First-principles data

Within SevenNet-l3i5 (machine-learned potential), Mg2ZnN2 [C2/m, no. 12] is found to have a formation energy of -0.48 eV/atom.
Within PET-OMAD-S (machine-learned potential), YPt2Ag [I4/mmm] is found to have a volume of 17.6 Å³/atom.
BaAl2Sn2 [I4/mmm, no. 139] was studied in HSE06 (remark: doubtful: it relaxed to a cell whose proportions differ from the given one's by over 8%; without LO-TO splitting), where its highest zone-center phonon frequency equals 271 cm-1.
TiV2S4Se2 [P-3m1, no. 164] was studied in rVV10, where its calculated band gap equals 0.00 eV.
Ru (under uniaxial strain of +3% in the [11-20] direction) was studied in r2SCAN, where its lattice constant a equals 2.708 Å, its lattice constant c equals 4.240 Å, its density equals 12.25 g/cm³, its mean distance to the nearest neighbour equals 2.633 Å, its shortest distance from Ru to its first shell of neighbours equals 2.633 Å and its longest distance from Ru to its first shell of neighbours equals 2.782 Å. Experiment gives unstrained Ru (hcp, P63/mmc) a = 2.7, c = 4.28 Å and a density of 12.4 g/cm³ (298 K).
NiC2N2Se2 [C2/m] was studied in mBJ, where its hole mass (harmonic mean over directions) equals 0.814 m_e and its largest spin moment on one atom equals 1.593 μB.
AgPO3 [C2/m] was studied in PBEsol+D3(BJ), where its calculated band gap equals 0.69 eV.
Rb2HfBr4I2 [C2/m, no. 12] was studied in CAM-B3LYP, where its calculated band gap equals 6.86 eV.
KCaSb [P63/mmc] was studied in HSE06, where its calculated smallest direct gap equals 1.288 eV.
Within r²SCAN+SOC, MgZrIrCu [F-43m] is found to have a density of states within about 0.2 eV of the Fermi level of 0.577 states/eV per atom.
Within PBEsol, Al3BP3Sb [P3m1, no. 156] (at p = 4 GPa) is found to have a lowest optical phonon at the zone centre (negative if imaginary) of 36.56 cm⁻¹.
ordered Ga0.25Al0.75As [Amm2, no. 38] was studied in r2SCAN (remark: without LO-TO splitting), where its highest zone-center phonon frequency equals 386 cm-1.
Within GFN1-xTB (tight binding), ordered Sn0.5Ge0.5 [C2/m, no. 12] (at p = 2 GPa) is found to have a volume of 27.4 Å³/atom.
ordered Mg0.4Cd0.4Zn0.2Se [I-4m2, no. 119] was studied in r2SCAN, where its density equals 4.590 g/cm³, its mean distance to the nearest neighbour equals 2.568 Å, its lattice constant a equals 4.212 Å, its lattice constant c equals 29.92 Å and its mean distance from the Se site to its 4 nearest neighbours equals 2.585 Å.
TiCu4Al3 [I4/mmm, no. 139] was studied in r2SCAN, where its density of states within about 0.2 eV of the Fermi level equals 0.511 states/eV per atom.
Within PBEsol, TlSbF6 [C2/m, no. 12] (remark: doubtful) is found to have a lowest optical phonon at the zone centre (negative if imaginary) of 23.42 cm⁻¹.
Within PBEsol, HfCo3B [Pm-3m, no. 221] is found to have a Poisson's ratio (Hill average) of 0.292, a longitudinal speed of sound in a polycrystal of 5.966 km/s, a transverse speed of sound in a polycrystal of 3.232 km/s and an elastic Debye temperature of 481.7 K.
Within HLE16, CaSb2SnO6 [R3] (remark: doubtful) is found to have a hole mass (harmonic mean over directions) of 6.009 m_e.
K4Br2IClF4 [Amm2, no. 38] was studied in r2SCAN, where its mean electron effective mass equals 1.25 m_e.
ZnLaAg2 [R-3m, no. 166] was studied in PET-OMAD-S (machine-learned potential), where its formation energy equals -0.18 eV/atom.
LiSrAs [P4/nmm, no. 129] (in the LiSrP lattice) was studied in LDA, where its lowest optical phonon at the zone centre (negative if imaginary) equals 99.34 cm⁻¹.
Within LDA, Zr2P [P4/nmm] is found to have a density of states within about 0.4 eV of the Fermi level of 0.600 states/eV per atom.
Within HSE03, Mg4CuGa [I422, no. 97] (-1.5% biaxial strain parallel to (100)) (remark: doubtful) is found to have an energy relative to the unstrained cell of 0.836 meV/atom.
Within HSEsol, alpha-TiCr2 (+3% biaxial strain parallel to (001)) is found to have a volume of 13.0 Å³/atom. Measurements on unstrained TiCr2 (P63/mmc) find a volume of 14.05 Å³/atom (diffraction).